* Al7As3Sb4 (Cm): PET-OMAD-S (machine-learned potential) Debye characteristic temperature from elastic data 307.3 K
* SrHfO3 (Pm-3m), using the SrMoO3 cell parameters: PBE Debye characteristic temperature from elastic data 562.3 K [lab value: unstrained SrHfO3 (orthorhombic perovskite, Pnma): Debye temperature = 490 K (ceramic, from elastic constants, 91% dense, ultrasonic pulse-echo)]
* Mg4Se3Te (P3m1): PBEsol Debye characteristic temperature from elastic data 218.1 K
* Zr3GeO8 (P-43m): LAK Debye characteristic temperature from elastic data 599.6 K
* alpha-HgS: LDA Debye characteristic temperature from elastic data 172.8 K [lab value: HgS (phase not stated): Debye temperature = 152 K (calorimetric, extrapolated to 0 K)]
* HgCd4S5 (R3m): PBEsol Debye characteristic temperature from elastic data 204.7 K
* BaCuIrAs2 (I-4m2): SevenNet-l3i5 (machine-learned potential) Debye characteristic temperature from elastic data 190.5 K
* Ni (Fm-3m): PBEsol Debye characteristic temperature from elastic data 511.4 K [lab value: Debye temperature = 472 K (single crystal, from elastic constants, from low-temperature single-crystal elastic constants)]
* MgCdHgTe3 (P3m1): PBEsol Debye characteristic temperature from elastic data 154.8 K
* Ca4CSI2 (C2/m): PBE Debye characteristic temperature from elastic data 286.8 K
* Al2PAs (Pmn21): GFN1-xTB (tight binding) Debye characteristic temperature from elastic data 391.4 K
* B2 TlCl: PET-OMAD-S (machine-learned potential) Debye characteristic temperature from elastic data 135.3 K [lab value: Debye temperature = 126 K (cubic, single crystal)]
* In6P2AsSb3 (Pmm2): r2SCAN Debye characteristic temperature from elastic data 232.4 K
* Ag2ZnSiSe4 (I-4): PBEsol Debye characteristic temperature from elastic data 208.4 K
* SrTiO3 (R3m): MACE-MPA-0+D3(BJ) (machine-learned potential) Debye characteristic temperature from elastic data 559.7 K [lab value: SrTiO3 (Pm-3m): Debye temperature = 490 K]
* Pd3Fe (I4/mmm): MEAM (force field) Debye characteristic temperature from elastic data 282.1 K
* Li2NbBiO6 (R-3): PBE Debye characteristic temperature from elastic data 517.4 K
* MgCd2ZnS4 (I-4): PBE Debye characteristic temperature from elastic data 271.1 K
* MgSnO2 (Pm): PBE+D3(BJ) Debye characteristic temperature from elastic data 278.2 K
* In2AlSbAs2 (Imm2): PET-OMat-S (machine-learned potential) Debye characteristic temperature from elastic data 246.9 K
* InGaAlSb3 (P3m1): r2SCAN+D3(BJ) Debye characteristic temperature from elastic data 240.6 K
* HInO2 (Pmn21): PBE Debye characteristic temperature from elastic data 483.3 K
* cubic LuH2: PBEsol Debye characteristic temperature from elastic data 395.2 K [lab value: Debye temperature = 361 K]
* InGaAlN3 (P3m1): PBE Debye characteristic temperature from elastic data 545.6 K
* Cd3HgS2Se2 (Pmm2): PBEsol Debye characteristic temperature from elastic data 185.0 K
* wurtzite AlAs (P63mc): PBE+D4 Debye characteristic temperature from elastic data 378.3 K [lab value: AlAs (sphalerite, F-43m): Debye temperature = 417 K]
* AgMo3 (Pm-3m): PBE Debye characteristic temperature from elastic data 381.4 K
* Si (Ia-3): PBE (remark: doubtful) Debye characteristic temperature from elastic data 629.2 K [lab value: Debye temperature = 517 K (polycrystal, calorimetric, low-temperature heat capacity)]
* PbGe7 (Pmm2): GFN1-xTB (tight binding) Debye characteristic temperature from elastic data 247.7 K
* BaLiTeF (P4/nmm): PBEsol Debye characteristic temperature from elastic data 242.6 K
* TaSiC2 (P-4m2): PBE Debye characteristic temperature from elastic data 409.3 K
* Sn3Ge3N8 (Imm2): PET-OMat-S+D3(BJ) (machine-learned potential) Debye characteristic temperature from elastic data 598.8 K